Crystal & Space group & Case & Method & Result & experimental value \\
\hline
orthorhombic RuCoIrPtSi₈ & Pmm2 & (001) plane strained biaxially by -1.2% & GGA-PBEsol & average volume per atom 14.5 Å3/atom & - \\
orthorhombic Lu₂TaNbO₈ & Immm & - & HSE06@PBE & computed direct band gap 4.445 eV & - \\
monoclinic MgHfSi₂O₇ & C2 & - & r²SCAN+D3(BJ) & computed direct band gap 5.550 eV & - \\
Ge3SnO8 & C2/m & - & GGA-PBE & harmonic average of the effective mass of holes over crystal directions 1.411 mₑ & - \\
Pb3Zr2SnO9 & Pm & - & GGA-PBEsol & crystallographic density Dx 8.282 g/cc; average nearest-neighbor distance 2.100 Å; lattice constant a 4.167 Å; unit cell dimension b 4.116 Å; cell length c 12.47 Å; conventional-cell β 91.10 degrees & - \\
trigonal FeCoPd & P3m1 & - & EAM (force field) & elastic constant C44 46.98 GPa; Poisson's ratio (Hill) 0.356; vL (polycrystal) 4.943 km/s; transverse wave speed cT in a polycrystalline solid 2.339 km/s; elastic Debye temperature θD 335.9 K & - \\
orthorhombic TiSnSi₂O₈ & Immm & - & GGA-PBEsol & average volume per atom 9.5 Å3/atom & - \\
hexagonal VMo₂N₃ & P6₃/mmc & - & GGA-PBE & near-Fermi-level density of states (DOS, window half-width ≈ 0.4 eV) 0.489 states/eV per atom; energy relative to the P-6m2 ordering -13.21 meV/atom & - \\
TiVAl2 & P4/mmm & - & r²SCAN & near-Fermi-level density of states (DOS, window half-width ≈ 0.2 eV) 0.660 states/eV per atom; Fermi velocity averaged over the Fermi surface 4.238 10⁵ m/s & - \\
tetragonal TiRuO₄ & P-42₁m & - & TPSS & near-Fermi-level density of states (DOS, window half-width ≈ 0.4 eV) 0.500 states/eV per atom & - \\
ThCr2Si2-type KNi₂Se₂ & - & at 3 GPa & r²SCAN & average volume per atom 18.8 Å3/atom & KNi2Se2 (I4/mmm) at ambient pressure: volume = 20.49 Å³/atom (diffraction) \\
NiBr₂ & - & freestanding sheet, uniaxial ΔL/L0 = +2% along the in-plane direction orthogonal to a shortest lattice vector & HSE06 & IP 7.10 eV & - \\